{"formula": "LiCdBi", "sg": "F-43m", "xc": "PBEsol", "mean atomic volume [A^3/atom]": 26.2}
{"formula": "HgZn4STe4", "sg": "R3m", "case": "+1% uniaxial strain along [1-100]", "xc": "r2SCAN", "mean atomic volume [A^3/atom]": 28.1}
{"formula": "CdZn4Se4Te", "sg": "R3m", "case": "P = 2 GPa", "xc": "Stillinger-Weber (force field)", "mean atomic volume [A^3/atom]": 24.1}
{"formula": "B6N2P2SbAs", "sg": "P1", "xc": "PBEsol", "mean atomic volume [A^3/atom]": 11.8}
{"formula": "Lu2InSn3O6", "sg": "C2/m", "case": "ε_biax = -1% in the (010) plane", "xc": "r2SCAN", "mean atomic volume [A^3/atom]": 16.1}
{"formula": "B5N3PAs", "sg": "Imm2", "case": "ε_biax = +3% in the (100) plane", "xc": "mBEEF", "mean atomic volume [A^3/atom]": 8.7}
{"formula": "TiFe3Al2", "sg": "P4/mmm", "xc": "EAM (force field)", "mean atomic volume [A^3/atom]": 13.8}
{"formula": "NaLuO2", "sg": "P63/mmc", "case": "at 6 GPa", "xc": "PBEsol", "mean atomic volume [A^3/atom]": 12.4}
{"formula": "alpha-Ti", "sg": "P63/mmc", "observed": "volume 17.66 Å³/atom (diffraction)", "xc": "r2SCAN", "mean atomic volume [A^3/atom]": 17.3}
{"formula": "tetragonal yttrium oxyfluoride", "sg": "P4/nmm", "observed": "YOF (R-3m): volume 13.10 Å³/atom (diffraction)", "xc": "r²SCAN+D3(BJ)", "mean atomic volume [A^3/atom]": 13.2}
{"formula": "Al2Ga3N4P", "sg": "Imm2", "xc": "r²SCAN+SOC", "mean atomic volume [A^3/atom]": 12.5}
{"formula": "GaAl3N4", "sg": "P3m1", "xc": "PET-OMat-S (machine-learned potential)", "mean atomic volume [A^3/atom]": 10.9}
{"formula": "Cd3HgS4", "sg": "P-43m", "xc": "HSE06", "mean atomic volume [A^3/atom]": 25.7}
{"formula": "Al7As5Sb2", "sg": "R3m", "case": "P = 3 GPa", "xc": "r2SCAN", "mean atomic volume [A^3/atom]": 23.7}
{"formula": "Ti2RhAl3", "sg": "P3m1", "xc": "r2SCAN", "mean atomic volume [A^3/atom]": 15.9}
{"formula": "Tl2Ga2S3Te", "sg": "P3m1", "case": "at 2 GPa", "xc": "rVV10", "mean atomic volume [A^3/atom]": 26.5}
{"formula": "Ba2TaSnO6", "sg": "P4/mmm", "case": "+1.5% [110] uniaxial strain", "xc": "HISS", "mean atomic volume [A^3/atom]": 14.1}
{"formula": "Hf2In2N", "sg": "R-3m", "xc": "HSE06", "mean atomic volume [A^3/atom]": 18.7}
{"formula": "ZnTl2SiSe4", "sg": "I-42m", "xc": "PBEsol", "mean atomic volume [A^3/atom]": 24.9}
{"formula": "Ti6PtSn2", "sg": "P-62m", "xc": "PBEsol", "mean atomic volume [A^3/atom]": 17.7}
{"formula": "Pb2MnO3", "sg": "Immm", "xc": "PET-OMat-S (machine-learned potential)", "remark": "not the ground state", "mean atomic volume [A^3/atom]": 16.5}
{"formula": "ScSbSe3", "sg": "P21/m", "xc": "r2SCAN", "remark": "doubtful: this method may have relaxed the cell to another structure than the given one", "mean atomic volume [A^3/atom]": 28.6}
{"formula": "Sr4Pt", "sg": "P2/m", "xc": "PBEsol", "mean atomic volume [A^3/atom]": 43.7}
{"formula": "MgCdGe2As4", "sg": "I-4", "case": "P = 2 GPa", "xc": "PET-OMat-S (machine-learned potential)", "mean atomic volume [A^3/atom]": 25.0}